Computed values

Within optB86b-vdW, LiAg2SO4F in P-42m is found to have a volume of 12.8 Å³ per atom.

Within r2SCAN, Hf2Ta2Al3 in P6/mmm is found to have a volume of 17.6 Å³ per atom.

Within RPA@r2SCAN, Sr2OS in R-3m is found to have a formation energy of -2.68 eV per atom.

intermetallic AuNi2Sn in P4/mmm was studied in HSE06, where its elastic Debye temperature equals 271.6 K.

Experimentally, Mg0.5Zn0.5O (alloy, P63mc) has a band gap of 4.5 eV (film). Within vdW-DF-cx, ordered Mg0.5Zn0.5O in P-3m1 is found to have a computed smallest direct gap of 2.006 eV.

ordered Mg0.5Hg0.5Te in I-42d (P = 1 GPa) was studied in r2SCAN, where its lattice constant a equals 6.447 Å, its lattice constant c equals 13.00 Å, its density equals 5.902 g/cm³, its mean distance to the nearest neighbour equals 2.785 Å, its shortest distance from Hg to its first shell of neighbours equals 2.828 Å and its longest distance from Hg to its first shell of neighbours equals 2.828 Å.

BeZnI3Br in P1 was studied in SCAN0, where its computed smallest direct gap equals 5.275 eV.

NaH2N in P-42_1m was studied in rVV10, where its computed smallest direct gap equals 2.353 eV.

Within r2SCAN, Au3PSe4 in I-42m is found to have a density of 7.934 g/cm³, a mean distance to the nearest neighbour of 2.404 Å, a lattice constant a of 5.861 Å, a lattice constant c of 11.43 Å and a mean distance from the Au site to its 4 nearest neighbours of 2.603 Å.

Within PBEsol, SiGe in P21 (-2% uniaxial strain along [100]) is found to have a static dielectric constant of 29.2.

Within r2SCAN+D3(BJ), Hg3As2Cl2 in P-1 is found to have a volume of 28.7 Å³ per atom.

intermetallic Zr4RhGa in I422 was studied in HSE12s, where its volume equals 19.8 Å³ per atom.

Within r2SCAN, CdTiSeO6 in P312 (in the unit cell of CdTiTeO6) is found to have a lowest optical phonon at the zone centre (negative if imaginary) of 79.26 cm⁻¹.

BAl3SbAs3 in P3m1 was studied in r2SCAN, where its density equals 4.096 g/cm³, its mean distance to the nearest neighbour equals 2.361 Å, its lattice constant a equals 3.941 Å, its lattice constant c equals 13.21 Å and its mean distance from the B site to its 4 nearest neighbours equals 2.301 Å.

Within PBEsol, vanadium diarsenide in P6_422 is found to have a density of 7.410 g/cm³, a mean distance to the nearest neighbour of 2.709 Å, a lattice constant a of 4.707 Å, a lattice constant c of 7.034 Å and a mean distance from the V site to its 10 nearest neighbours of 2.714 Å.

Experiment gives ZrGa2 (Cmmm) a volume of 17.69 Å³/atom (diffraction). Within r2SCAN+SOC, intermetallic ZrGa2 in P6/mmm is found to have a volume of 17.7 Å³ per atom.

Mo3S3Se2Te in P3m1 (+1.6% uniaxial strain along [1-100], other dimensions held) was studied in r2SCAN+D3(BJ), where its lowest optical phonon at the zone centre (negative if imaginary) equals 20.75 cm⁻¹.

Within optB86b-vdW, hafnium vanadium carbide (HfVC) in Pmn2_1 is found to have a density of states within about 0.2 eV of the Fermi level of 0.717 states/eV per atom.

In experiments on unstrained LiBGeO4 (I-4), the refractive index is 1.6914 (at 589 nm, greatest principal value). LiBGeO4 in I-4 (in the unit cell of LiBSiO4) was studied in G0W0+BSE, where its binding energy of the lowest direct exciton equals 0.952 eV, its energy of the lowest bright exciton equals 8.125 eV and its refractive index at 589 nm with excitons equals 1.680.

Within PET-OMat-S (machine-learned potential), intermetallic PdAuCu2 in R3m is found to have a lowest optical phonon at the zone centre (negative if imaginary) of 49.43 cm⁻¹.

Within TM, ordered Zr0.25Ti0.75Cu in P4mm (in the unit cell of ZrTi3Au4) is found to have a density of states within about 0.2 eV of the Fermi level of 0.710 states/eV per atom.

Within r2SCAN, Rb2KInBr4 in P2/m (+2% uniaxial strain along [001]) is found to have a computed smallest direct gap of 3.523 eV.

Within HSE06+D3, Bi2Se2IBr in Pm (+1.6% uniaxial strain along [001]) (remark: without LO-TO splitting) is found to have a highest zone-center phonon of 182 cm⁻¹.

fergusonite LaNbO4 in C2/c was studied in AM05 (remark: doubtful: it includes the strain energy of another functional's geometry), where its formation energy equals -3.12 eV per atom.

Within PBEsol, intermetallic LaRhAu2 in I4/mmm (remark: without LO-TO splitting) is found to have a highest zone-center phonon of 162 cm⁻¹.

Within HSE06, copper yttrium germanide (CuYGe) in P6_3mc is found to have a volume of 19.1 Å³ per atom.

Within r2SCAN+rVV10, Sr2TaNO3 in Cmcm (under biaxial strain of -2.4% in the (010) plane) is found to have a volume of 14.2 Å³ per atom.

BaSrSeSO8 in P3m1 was studied in r2SCAN, where its highest zone-centre vibration of the computed cell equals 1161 cm⁻¹.

Within MACE-MPA-0+D3(BJ) (machine-learned potential), CN6O in Pnma (P = 4 GPa) is found to have a lowest optical phonon at the zone centre (negative if imaginary) of 40.90 cm⁻¹.

ZrTi2Ag3Zn3In3 in Cmm2 was studied in PBEsol, where its volume equals 17.4 Å³ per atom.

NbNiSi in P4/nmm was studied in MACE-MPA-0 (machine-learned potential), where its shear modulus (Hill average) equals 97.02 GPa, its Young's modulus (Hill average) equals 251.9 GPa, its elastic constant C11 equals 278.1 GPa, its elastic constant C12 equals 176.0 GPa, its elastic constant C13 equals 154.3 GPa and its elastic constant C33 equals 350.0 GPa.

Within DD-r2SCANH, cadmium mercury selenide (Cd2HgSe3) in Imm2 is found to have a computed band gap of 1.03 eV.